Simulation summary

r2SCAN meta-GGA run on AgSi15C16 [Cm] finished: shear modulus = 173 GPa, Young's modulus = 410 GPa
r2SCAN+rVV10 run on Ba2Mg17 [R-3m] finished: bulk modulus = 33 GPa
r2SCAN meta-GGA run on Sr2In3Al [P3m1] finished: density = 5.28 g/cm³, energy above competing phases = 16 meV/atom, cohesive energy = 2.92 eV/atom, states at Fermi level = 0.10 per eV per atom
derived from r2SCAN+rVV10, and from the RPA on the lowest face (on RPBE's orbitals, with r2SCAN+rVV10's relaxation) run on Y2CuSb4 [P-4m2] finished: ratio of shear modulus times atomic spacing to surface energy by the RPA = 13.1
r2SCAN meta-GGA run on IrO2 [P42/mnm], (310) surface finished: work function = 5.81 eV
r2SCAN meta-GGA run on Sc5ZrC4 [C2/m] finished: bulk modulus = 118 GPa
r2SCAN meta-GGA run on Sc3GaO [Pm-3m], (100) surface finished: surface energy = 1.23 J/m2
HSE06 hybrid DFT run on Pb2O3 [P2_1/c] finished: volume = 15.6 Å³/atom; vs measured: volume 15.28 Å³/atom (diffraction)